Calculated properties

formula  symmetry  system  method  result  experimental value
ZrS2Br2  C2/m  -  PBE0-1/3  theoretical minimum direct energy gap 3.721 eV  -
Pb5SSe3Te  I4mm  -  MN15-L  theoretical minimum direct energy gap 0.656 eV  -
Li4CuNBrCl  Imm2  +0.5% biaxial strain in the (010) plane  rMS-RPBEl  theoretical minimum direct energy gap 1.569 eV  -
lithium bismuth fluoride LiBiF6  P312  -  HISS+SOC  theoretical minimum direct energy gap 6.679 eV  -
MgCd3S2Se2  R3m  +2% biaxial strain in the (0001) plane  HSE  theoretical minimum direct energy gap 1.261 eV; strain energy 6.703 meV atom⁻¹; mean in-plane stress (negative in compression) 2.501 GPa  -
AgHg2BSe4  I-4  (001) biaxial strain, ε = +0.8%  mBJ  theoretical minimum direct energy gap 0.587 eV  -
zinc nitride ZnN6  P21/c  -  HSE06+D3(BJ)  theoretical minimum direct energy gap 5.386 eV  -
cesium silver iodide Cs2AgI  P4/mmm  -  evGW0@r2SCAN  theoretical minimum direct energy gap 3.185 eV  -
NaAuICl  R3m  -  r²SCAN  theoretical minimum direct energy gap 2.861 eV  -
LaTaO4  I41/a  -  HSE  theoretical minimum direct energy gap 6.502 eV  -
CuPt-ordered InAlP2  R3m  at a pressure of 1.5 GPa  GGA-PBEsol  theoretical minimum direct energy gap 1.653 eV  Al0.5In0.5P (alloy, F-43m): smallest direct gap 2.69 eV (film, 5 K)
LuGeNO2  Imma  constrained to the LaGeNO2 lattice  HSE  theoretical minimum direct energy gap 2.012 eV  -